Simulation summary

ordered Mg0.8Zn0.2O (space group I4/m, no. 87) by AFQMC on cohesion (against r2SCAN) => cohesive energy correction ΔE_coh from AFQMC -0.05 eV atom⁻¹
alpha-cadmium diphosphide by DD-RSH-CAM with spin-orbit coupling => calculated DD-RSH-CAM direct–fundamental gap difference Eg,dir − Eg 0.34 eV
Cs2SiO2S (space group C2/m, no. 12), (001) facet by r2SCAN+rVV10 => specific surface energy 0.31 J m-2
HoMnSi (space group Pnma, no. 62) by DFT-r2SCAN (remark: 4f moments left out) => net spin moment 0.00 μ_B/atom
selenium (space group R-3, no. 148) by DFT-HSE06 => calculated minimum direct band gap 2.25 eV; vs expt.: Se (P3221): smallest direct gap 1.95 eV (at an unstated temperature)
Co2NbGa (space group Fm-3m, no. 225), j: 0.0, double counting: fixed, bands: pbesol, kelvin: 600 by PBEsol+DMFT at 600 K with J = 0 eV and a fixed double counting => magnetic-ion share of the DMFT DOS at the gap edge where that share is smaller (0 if gapless or if a wide band sets the gap) 0.00 %
Mn3W(PO4)6 (space group R3) by r2SCAN+U => average volume per atom 12.2 Å³ per atom
TaOs3 (space group P6_3/mmc, no. 194), (10-13) facet by DFT-r2SCAN => E_vac − EF 4.59 eV
Nb7Ru6B8 (space group P6/m, no. 175) by DFT-r2SCAN => shear modulus 170 GPa, Young's modulus (Y) 426 GPa
Ac3SiTe2 (space group Fddd, no. 70), (010) facet by r2SCAN+rVV10 => E_vac − EF 2.80 eV
TaPtSi (space group Pnma, no. 62) by DFT-r2SCAN => density 14.83 g/cm³, ΔE vs. competing phases -34 meV per atom, cohesive energy 6.86 eV atom⁻¹, DOS(EF) 0.48 per eV per atom
elpasolite Rb2NaYF6 (space group Fm-3m, no. 225) by DFT-r2SCAN => incompressibility 41 GPa